Calculated properties

DSH gives tetragonal MgNa₂S₄Sn (No. 82) (cell parameters taken from MgNa₂SnSe₄) a calculated Eg^dir of 4.264 eV.
GW (G0W0 from r²SCAN) gives tetragonal BrH₄InNa₂O₄ (No. 129) a calculated Eg^dir of 6.119 eV.
CAM-B3LYP gives tetragonal AgCsO (No. 139) (cell parameters taken from CsAuO) a calculated Eg^dir of 5.650 eV, a VRH shear modulus G of 8.64 GPa, a Hill Young's modulus EH of 23.14 GPa, an elastic constant C11 of 40.67 GPa, an elastic constant C12 of 17.22 GPa and an elastic constant C13 of 15.48 GPa.
MN15-L gives Y2ScInO6 (R-3) a calculated Eg^dir of 5.033 eV.
r²SCAN0 predicts that orthorhombic ordered Cd₀.₂Mg₀.₈S₀.₄Se₀.₆ (No. 44) has a calculated Eg^dir of 4.161 eV.
In the lab, unstrained Ga2Se3 (Cc) shows a band gap of 2.28 eV (optical absorption edge). sX-LDA predicts that monoclinic Ga₂Se₃ (shear strain of +1.8% between the [100] and [010] directions) has a calculated Eg^dir of 1.764 eV.
HSE06+D3 predicts that CS2 (Pnma) has a calculated Eg^dir of 4.340 eV and an orientationally averaged effective hole mass (harmonic average) of 2.147 mₑ.
GW (G0W0 from r²SCAN) gives tetragonal Ba₂Mg₃O₂Sb₂ (No. 139) (cell parameters taken from Ba₂Mn₃Sb₂O₂) a calculated Eg^dir of 1.730 eV.
vdW-DF-C09 gives monoclinic ordered GaTe₀.₂₅Se₀.₇₅ (No. 8) (under uniaxial strain of +1.6% in the [010] direction) a calculated Eg^dir of 0.655 eV.
DFT-LDA predicts that C8H8OSe2 (P-1) (at 1 GPa) has a calculated Eg^dir of 1.853 eV.
evGW0@r²SCAN gives tetragonal AuCsSe₂ (No. 127) (at a pressure of 1.5 GPa) a calculated Eg^dir of 2.660 eV.
evGW@r²SCAN gives orthorhombic CGeSiSn (No. 24) (under uniaxial strain of -1% in the [010] direction) a calculated Eg^dir of 1.180 eV.